Computed values

[r2SCAN] CaAu2Al in Pnma: shear modulus = 29.3 GPa, Young's modulus = 78.1 GPa, Poisson ratio = 0.33, density = 9.36 g/cm³, hydrostatic bulk modulus = 72.9 GPa, universal anisotropy index = 0.74
[r2SCAN+rVV10] Sn3Te2Se in #15: shear modulus = 29.2 GPa, Young's modulus = 72.8 GPa, Poisson ratio = 0.25, density = 6.36 g/cm³, hydrostatic bulk modulus = 48.2 GPa, universal anisotropy index = 2.8
[r2SCAN] intermetallic Cu3Ag in #12: shear modulus = 40.8 GPa, Young's modulus = 112 GPa, Poisson ratio = 0.37, density = 9.57 g/cm³, hydrostatic bulk modulus = 142 GPa, universal anisotropy index = 2.2
[r2SCAN] Ca2Sb2O7 (calcium pyroantimonate) in #227: shear modulus = 105 GPa, Young's modulus = 259 GPa, Poisson ratio = 0.24, density = 5.23 g/cm³, hydrostatic bulk modulus = 164 GPa, universal anisotropy index = 0.04; vs lab value: Ca2Sb2O7 (Imma): bulk modulus 154.6 GPa (295 K, high-pressure X-ray diffraction to 9.23 GPa)